rev-vdW-DF2 predicts that a sheet of NbSeTe (P63mc) (4 layers) (remark: doubtful) has a work function of 5.26 eV. LDA gives the (010) surface of orthorhombic PtSi (Pnma) (5.4 Å film) a surface energy of 1.79 J/m². r2SCAN gives a 2D form of orthorhombic germanium monoselenide (layer number N = 1) an electron affinity of 3.32 eV. When GeSe (Pnma) is measured, the electron affinity is 4.27 eV (ionisation energy less the band gap). PBEsol gives RuIr(110) (P4/mmm, no. 123) (d_slab = 5.7 Å) a density of states within about 0.2 eV of the Fermi level of 1.432 states/eV per atom. PBE predicts that a 2D form of PtPdSe2Te2 has a mean electron effective mass of 0.76 electron masses. PBEsol gives a 2D form of Hf3ZrSe6S2 (remark: doubtful: it includes the strain energy of another functional's geometry) an energy of mixing from Hf3ZrS8 and Hf3ZrSe8 as such sheets of -1.993 meV/atom. r2SCAN gives Mg3Zn2O5(001) (Immm, no. 71) (d_slab = 15.0 Å) (remark: doubtful: it includes the strain energy of another functional's geometry) a surface energy of 2.36 J/m². PBEsol predicts that La4N3H2F (P2/m, no. 10) (remark: doubtful) has a mean electron effective mass of 0.56 electron masses. PET-OMat-S (machine-learned potential) predicts that TaNbO5(010) (Cm, no. 8) (d_slab = 9.6 Å) has a surface energy of 0.71 J/m². PBEsol gives a neutral Al interstitial in rhombohedral Al4C3 (R-3m) (under +1.5% of biaxial strain in the (0001) plane, 49-atom cell) a calculated widest gap near the Fermi level of 1.053 eV and a calculated gap between filled and empty levels of 0.000 eV. In the lab, undoped Al4C3 (R-3m) shows a band gap of 2.3 eV (single crystal, optical absorption). PBE gives V2RhCoGe2(100) (Pmn21, no. 31) (d_slab = 5.6 Å) a work function of 4.34 eV. PBE predicts that β-gallium(III) oxide(100) (d_slab = 12.1 Å) has an electron affinity of 5.00 eV. Experimentally, it has an electron affinity of 4 eV (single crystal, (100) face, photoemission spectroscopy). PBE gives a neutral Ir-on-Ni antisite defect (Ir(Ni)) (site 3 of 3) in Ni3IrSi4 (Pm, no. 6) (32-atom supercell, referenced to the pure elements) (remark: doubtful: it includes the strain energy of another functional's geometry) a formation energy of -0.31 eV. LDA predicts that In3AlN4 (Pm) has a calculated band gap of 0.46 eV. PBEsol gives a neutral Ge vacancy (V(Ge)) (site 2 of 2) in MgZnGe2Sb4 (I-4, no. 82) (32-site supercell) (remark: doubtful) a net spin moment of the cell of 0.241 μB and a largest spin moment on one atom of 0.006 μB. PET-OMat-S (machine-learned potential) gives Ru2CoSn (Fm-3m) a formation energy of 0.16 eV per atom. PBEsol gives the (110) surface of Fe3NiB2 (Fmm2) (5.4 Å film) a density of states within about 0.2 eV of the Fermi level of 0.720 states/eV per atom, a spin polarisation near the Fermi level of -46.58 % and a largest spin moment on one atom of 2.553 μB. PBE predicts that the (001) surface plane of lithium indium oxide (LiInO2) (I41/amd, no. 141) (d_slab = 9.5 Å) has an electron affinity of 4.15 eV. PBEsol gives Hf2ZrWC4(010) (C2/m, no. 12) (d_slab = 8.0 Å) a work function of 3.50 eV. PBE gives a neutral Nb vacancy in Na2TaNbO6 (R3) (40-atom cell) a mean outward shift of the defect site's first shell of neighbours of 0.216 Å and a largest shift of a host atom of 0.303 Å. LDA gives a neutral Mg vacancy (V(Mg)) (next to 2 As and 10 Mg) in Mg6SnAs (Amm2, no. 38) (32-site supercell) a density of states within about 0.4 eV of the Fermi level of 0.353 states/eV per atom. PBE predicts that Sc4InN5 (I4/mmm, no. 139) has a bulk modulus of 189 GPa. PBE predicts that LiSrSbS3(010) (P21/c, no. 14) (d_slab = 12.4 Å) has an ionization potential of 4.84 eV. PBEsol predicts that Li6ZnGa2 (C2/m) has a density of states within about 0.4 eV of the Fermi level of 0.368 states/eV per atom.